| compound | symmetry | theory | result | measured |
|---|---|---|---|---|
| CsAgF2 | P4/mmm | PBE+D3 | elastic constant C13 16.74 GPa; elastic constant C33 70.81 GPa; elastic constant C44 6.74 GPa | - |
| ZnGeN2 (zinc germanium dinitride) | R-3m | DFT-PBEsol | elastic constant C13 94.14 GPa; elastic constant C33 419.9 GPa; elastic constant C44 54.47 GPa; Poisson's ratio (Voigt–Reuss–Hill average) 0.297; polycrystalline longitudinal sound velocity 6.950 km s⁻¹; transverse wave speed c_T in a polycrystalline solid 3.732 km s⁻¹ | - |
| KNaAl2Te4 | I422 | DFT-PBEsol | elastic constant C13 10.15 GPa; elastic constant C33 69.86 GPa; elastic constant C44 13.19 GPa; Poisson's ratio (Voigt–Reuss–Hill average) 0.256; polycrystalline longitudinal sound velocity 3.056 km s⁻¹; transverse wave speed c_T in a polycrystalline solid 1.749 km s⁻¹ | - |
| Ni2SSe | R-3m | DFT-PBEsol | elastic constant C13 122.9 GPa; elastic constant C33 174.5 GPa; elastic constant C44 79.41 GPa; Poisson's ratio (Voigt–Reuss–Hill average) 0.362; polycrystalline longitudinal sound velocity 5.408 km s⁻¹; transverse wave speed c_T in a polycrystalline solid 2.517 km s⁻¹ | - |
| Mg4SnSiO8 | P3m1 | DFT-PBEsol | elastic constant C13 62.49 GPa; elastic constant C33 304.3 GPa; elastic constant C44 38.92 GPa; Poisson's ratio (Voigt–Reuss–Hill average) 0.335; polycrystalline longitudinal sound velocity 6.445 km s⁻¹; transverse wave speed c_T in a polycrystalline solid 3.208 km s⁻¹ | - |
| Al2AsSb | R3m | DFT-PBEsol | elastic constant C13 33.06 GPa; elastic constant C33 120.0 GPa; elastic constant C44 28.98 GPa | - |
| CsTlTiBr6 | P3m1 | DFT-PBEsol | elastic constant C13 2.11 GPa; elastic constant C33 13.07 GPa; elastic constant C44 1.27 GPa; Poisson's ratio (Voigt–Reuss–Hill average) 0.345 | - |
| Al2TeSe | R3m | PBE+D3(BJ) | elastic constant C13 10.81 GPa; elastic constant C33 33.55 GPa; elastic constant C44 9.18 GPa | - |
| Cd6S3Se2Te | P31m | DFT (LDA) | elastic constant C13 41.44 GPa; elastic constant C33 93.54 GPa; elastic constant C44 13.76 GPa | - |
| WRu | P-6m2 | vdW-DF-C09 | elastic constant C13 191.8 GPa; elastic constant C33 628.9 GPa; elastic constant C44 119.0 GPa; Poisson's ratio (Voigt–Reuss–Hill average) 0.325; polycrystalline longitudinal sound velocity 5.597 km s⁻¹; transverse wave speed c_T in a polycrystalline solid 2.848 km s⁻¹ | - |
| MgSiO3 | R3c | DFT-PBE | elastic constant C13 98.87 GPa; elastic constant C33 359.8 GPa; elastic constant C44 126.0 GPa; Poisson's ratio (Voigt–Reuss–Hill average) 0.235; polycrystalline longitudinal sound velocity 10.14 km s⁻¹; transverse wave speed c_T in a polycrystalline solid 5.968 km s⁻¹ | MgSiO3 (Pbca): Poisson's ratio = 0.215 (295 K, Voigt-Reuss-Hill average of measured elastic constants); MgSiO3 (bridgmanite, Pnma): transverse speed of sound = 6.69 km/s; MgSiO3 (perovskite, Pnma): longitudinal speed of sound = 10.94 km/s (298 K, isotropic average) |
| hcp Fe | P63/mmc | DFT-PBEsol | elastic constant C13 168.5 GPa; elastic constant C33 661.6 GPa; elastic constant C44 185.7 GPa | - |